Simulation summary

ordered PbS0.25Se0.5Te0.25 (No. 22) was studied in mTASK, where its theoretical bandgap equals 1.2 eV.
Within r2SCAN meta-GGA, kawazulite (Bi2SeTe2) (+4.5% axial strain in the [11-20] direction) is found to have a theoretical bandgap of 0.2 eV. Measurements on Bi2SeTe2 (R-3m) find a band gap of 0.3 eV (n-type).
Ge3S4Te2 (No. 156) ((0001) plane strained biaxially by +1%) was studied in r2SCAN+rVV10, where its theoretical bandgap equals 0.0 eV.
TaNi6Cd (P4/mmm) (-3% biaxial strain in the (001) plane) was studied in HSE06 hybrid DFT, where its theoretical bandgap equals 0.0 eV.
Within PBEsol+DMFT, AlMo5Ti (No. 42) is found to have a theoretical bandgap of 0.0 eV.
Bi3Cu4Rb (No. 123) was studied in HSE03, where its theoretical bandgap equals 0.0 eV.
CMn2Si2Ti2 (No. 139) (same cell size and shape as Mn2Zr2CSi2) was studied in DFT (PBEsol), where its theoretical bandgap equals 0.0 eV.
SnTaMoS6 (P3m1) (at 3 GPa) was studied in HSE06 hybrid DFT, where its theoretical bandgap equals 0.0 eV.
Within HSE06+D3(BJ), titanium ditelluride (TiTe2) (No. 186) (same cell size and shape as ZrTe2) is found to have a theoretical bandgap of 0.0 eV. In the lab, unstrained TiTe2 (P-3m1) shows a band gap of 0 eV (metallic, no gap).
GaSiZr4 (No. 97) was studied in HSE06 hybrid DFT, where its theoretical bandgap equals 0.0 eV.
Within HSE06 hybrid DFT, cadmium aluminate (CdAl2O4) (No. 11) is found to have a theoretical bandgap of 4.3 eV.
Ta5Ru (Cmmm) was studied in DFT (PBEsol), where its theoretical bandgap equals 0.0 eV.